We ran HISS+SOC on Rb2AuH5 [I4mm] (+2.4% biaxial strain in the (001) plane) (remark: without LO-TO splitting) and found that its highest phonon wavenumber at q = 0 (without LO–TO splitting) is 2151 cm^-1.
We ran PBEsol on Cs2LiAlF6 [P-3m1] (on the lattice of Cs2LiRhF6) (remark: without LO-TO splitting) and found that its highest phonon wavenumber at q = 0 (without LO–TO splitting) is 636 cm^-1.
We ran PBEsol on PbHfO3 [C2/m] (remark: without LO-TO splitting) and found that its highest phonon wavenumber at q = 0 (without LO–TO splitting) is 629 cm^-1.
When tetragonal Ba3PtO4 [I4/mmm] is calculated with PET-MAD-S 1.6 (machine-learned potential) (remark: without LO-TO splitting), the highest phonon wavenumber at q = 0 (without LO–TO splitting) is 626 cm^-1.
We ran SevenNet-0 (machine-learned potential) on cubic HfTiRu2 [Fm-3m] ((001)-plane biaxial strain: +1.2%) (remark: without LO-TO splitting) and found that its highest phonon wavenumber at q = 0 (without LO–TO splitting) is 172 cm^-1.
We ran r2SCAN on rhombohedral In5N2PAs2 [R3m] ((0001)-plane biaxial strain: +2.4%, cell clamped out of plane) (remark: without LO-TO splitting) and found that its highest phonon wavenumber at q = 0 (without LO–TO splitting) is 514 cm^-1.
When hexagonal BaNi3Cu2 [P6/mmm] is calculated with HSE06 (remark: without LO-TO splitting), the highest phonon wavenumber at q = 0 (without LO–TO splitting) is 257 cm^-1.
We ran HSE12 on cubic Co [Pm-3n] (remark: doubtful: the run may have ended in a false, metastable or unconverged electronic or spin state; without LO-TO splitting) and found that its highest phonon wavenumber at q = 0 (without LO–TO splitting) is 475 cm^-1.
We ran PBEsol on monoclinic BaAg2TiF8 [P2/m] ((100)-plane biaxial strain: +0.75%) (remark: without LO-TO splitting) and found that its highest phonon wavenumber at q = 0 (without LO–TO splitting) is 576 cm^-1.
We ran SOGGA on orthorhombic In4P3Bi [Amm2] (remark: without LO-TO splitting) and found that its highest phonon wavenumber at q = 0 (without LO–TO splitting) is 302 cm^-1.
When monoclinic Bi2Te2O7 [C2/m] (uniaxial [100] strain of +2%, laterally clamped) is calculated with r2SCAN (remark: without LO-TO splitting), the highest phonon wavenumber at q = 0 (without LO–TO splitting) is 713 cm^-1.
Measurements on Cl (Cmce) at ambient pressure find a highest zone-centre phonon of 540 cm⁻¹ (15 K, Raman spectroscopy). We ran HSE06+D3 on Cl [Cmce] (at 8 GPa) (remark: without LO-TO splitting) and found that its highest phonon wavenumber at q = 0 (without LO–TO splitting) is 548 cm^-1.
When Cs2PdSe2 [Immm] is calculated with r2SCAN (remark: without LO-TO splitting), the highest phonon wavenumber at q = 0 (without LO–TO splitting) is 227 cm^-1.
We ran PBEsol on tetragonal AuIn2Sn [I-4m2] (remark: without LO-TO splitting) and found that its highest phonon wavenumber at q = 0 (without LO–TO splitting) is 130 cm^-1.
When CaCd2Zn2Se5 [R3m] is calculated with HSE06 (remark: without LO-TO splitting), the highest phonon wavenumber at q = 0 (without LO–TO splitting) is 267 cm^-1.
We ran CHGNet 0.3.0 (machine-learned potential) on PtZn2 [P-3m1] (on the lattice of PtAu2) (remark: without LO-TO splitting) and found that its highest phonon wavenumber at q = 0 (without LO–TO splitting) is 150 cm^-1.